First-principles data

## stephanite (Ag5SbS4), on the r2SCAN structure
r²SCANh results
calculated min. direct gap: 1.59 eV
lab value: band gap 1.62 eV (stephanite, powder, diffuse reflectance spectroscopy)

## FeO (space group Fm-3m)
rVV10 results
remark: in its own antiferromagnetic order
magnetic moment: 0.00 μB per atom

## In4Se3 (space group Pnnm)
r2SCAN results
lattice parameter a: 12.478 Å
unit-cell parameter b: 15.613 Å
unit-cell parameter c: 4.106 Å
lab value: a = 15.297, b = 12.308, c = 4.081 Å (orthorhombic layered, X-ray diffraction, on the paper's own axes)

## tetragonal BiOBr
optB86b-vdW results
ΔEf: -1.24 eV per atom
lab value: formation enthalpy -297 kJ/mol, or -1.03 eV/atom

## RTP (RbTiO(PO4))
revPBE results
shear modulus of a randomly oriented polycrystal: 41.8 GPa
polycrystalline elastic modulus E: 104 GPa
effective isotropic Poisson ratio: 0.249
elastic stiffness coefficient c11: 121 GPa
elastic stiffness coefficient c12: 38.1 GPa
elastic stiffness coefficient c13: 41.4 GPa

## BaB6 (space group Pm-3m)
revPBE results
atomic volume: 11.3 A^3/atom
lab value: volume 11.11 Å³/atom (diffraction)

## ZnSe
revPBE+D3 results
νTO(Γ): 215 cm⁻¹
lab value: zone-centre TO phonon 206 cm⁻¹ (cubic)

## ScCl3 (space group R-3)
rVV10 results
atomic volume: 25.6 A^3/atom
lab value: volume 26.11 Å³/atom (293 K, diffraction)

## rock-salt CaTe
r²SCANh results
ΔEf: -1.97 eV per atom
lab value: formation enthalpy -272.1 kJ/mol

## ZnSeO3 (space group Pbca)
vdW-DF3-opt2 results
calculated band gap Eg: 4.01 eV

## rock-salt NbC (space group Fm-3m)
AM05 results
lattice parameter a: 4.443 Å
lab value: a = 4.477 Å (rock salt)

## Li2In2SiS6 (space group Cc)
RPBE results
atomic volume: 24.3 A^3/atom
lab value: volume 21.87 Å³/atom (296 K, diffraction)

## CsLiSO4 (space group Pnma)
vdW-DF-cx results
lattice parameter a: 8.612 Å
unit-cell parameter b: 5.476 Å
unit-cell parameter c: 9.623 Å
lab value: a = 8.809, b = 5.449, c = 9.444 Å (diffraction, on the paper's own axes)

## ZnO
PBE+D3 results
static dielectric constant ε0: 10.3
lab value: static permittivity 8.33

## B2 ScRu
r²SCAN+rVV10 results
atomisation energy per atom: 6.00 eV per atom

## Li3Al2 (space group R-3m)
r2SCAN results
atomic volume: 16.2 A^3/atom

## scheelite LiLuF4
r2SCAN results
atomic volume: 11.5 A^3/atom

## YbAgGe (space group P-62m)
r²SCAN+rVV10 results
ΔEf: -0.59 eV per atom

## La2MgTiO6 (space group P21/c)
PBE+D3 results
static dielectric constant ε0: 32.9
lab value: static permittivity 27.6 (powder, microwave resonator)

## CoB (space group Pnma)
HSE06+D3 results
calculated min. direct gap: 0.07 eV

## CoPS3 (space group C2/m)
r²SCAN0 results
Debye characteristic temperature: 291 K

## ilmenite-type NaBiO3
BEEF-vdW results
ΔEf: -1.18 eV per atom

## La3LuSe6 (space group Pnnm)
rev-vdW-DF2 results
lattice parameter a: 14.660 Å
unit-cell parameter b: 17.637 Å
unit-cell parameter c: 4.163 Å
lab value: a = 14.62, b = 17.574, c = 4.154 Å (193 K, diffraction, on the paper's own axes)

## CaO
vdW-DF-cx results
νTO(Γ): 281 cm⁻¹
lab value: zone-centre TO phonon 295 cm⁻¹

## olivine-type Tm2ZnS4
r²SCAN0 results
atomic volume: 23.0 A^3/atom
lab value: volume 23.21 Å³/atom (diffraction)

## Pd2Si (space group P-62m)
vdW-DF3-opt2 results
longitudinal elastic wave velocity: 5.24 km s⁻¹
transverse sound velocity: 2.36 km s⁻¹
Debye characteristic temperature: 319 K
lab value: Debye temperature 337 K (calorimetric, low-temperature specific heat)

## Cr3C2 (space group Pnma)
LDA results
shear modulus of a randomly oriented polycrystal: 193 GPa
polycrystalline elastic modulus E: 494 GPa
effective isotropic Poisson ratio: 0.278
elastic stiffness coefficient c11: 561 GPa
elastic stiffness coefficient c12: 257 GPa
elastic stiffness coefficient c13: 267 GPa
lab value: shear modulus 182 GPa (polycrystal, ultrasonic interferometry), Young's modulus 373 GPa (orthorhombic, ceramic), Poisson's ratio 0.28

## Pb4Ga4GeS12 (space group P-421c)
PBE0 results
atomic volume: 24.5 A^3/atom
lab value: volume 23.43 Å³/atom (293 K, diffraction)

## PtHg2 (space group P4/mmm)
MS2 results
lattice parameter a: 4.716 Å
unit-cell parameter c: 2.922 Å
lab value: a = 4.687, c = 2.913 Å (diffraction)

## SrB4O7 (space group Pmn21)
HSE06 results
calculated band gap Eg: 9.19 eV
lab value: optical gap 10.33 eV (orthorhombic Pmn21, optical absorption edge)

## tetragonal Ni3P
vdW-DF3-opt2 results
spin moment of nickel: 0.00 μ_B

## Tl3AsSe3 (space group R3m)
vdW-DF-cx results
bulk modulus B: 25 GPa